Simulation summary

We ran DFT-PBEsol on a 2D slab of stannous bromide (remark: without LO-TO splitting) and found that its highest Γ-point phonon frequency is 167 cm⁻¹.

We ran DFT-PBE on AgSbSeTe (space group No. 156) ((0001) in-plane biaxial strain of -2%) (remark: without LO-TO splitting) and found that its highest Γ-point phonon frequency is 155 cm⁻¹.

When lead titanium oxide (space group No. 194) (in the unit cell of BaTiO₃) is calculated with PET-OMat-S (machine-learned potential) (remark: without LO-TO splitting), the highest Γ-point phonon frequency is 749 cm⁻¹. In experiments on unstrained PbTiO3 (tetragonal perovskite, P4mm), the highest zone-centre phonon is 626.8 cm⁻¹ (ceramic, 300 K, unpolarised Raman).

We ran PET-OMAD-S+D3(BJ) (machine-learned potential) on a 2D slab of PtSe₄Sn (remark: without LO-TO splitting) and found that its highest Γ-point phonon frequency is 236 cm⁻¹.

When C15 yttrium dialuminide (at a pressure of 2 GPa) is calculated with MACE-MPA-0 (machine-learned potential) (remark: without LO-TO splitting), the highest Γ-point phonon frequency is 345 cm⁻¹.

When Nb₃P₄V (space group No. 25) is calculated with PET-OMat-S (machine-learned potential) (remark: without LO-TO splitting), the highest Γ-point phonon frequency is 411 cm⁻¹.

When Al₅AsP₄ (space group No. 44) is calculated with DFT-PBE (remark: without LO-TO splitting), the highest Γ-point phonon frequency is 436 cm⁻¹.

When zirconium oxide (space group No. 137) is calculated with PW91 (remark: without LO-TO splitting), the highest Γ-point phonon frequency is 623 cm⁻¹. Measurements on it find a highest zone-centre phonon of 648 cm⁻¹ (tetragonal, powder, Raman spectroscopy).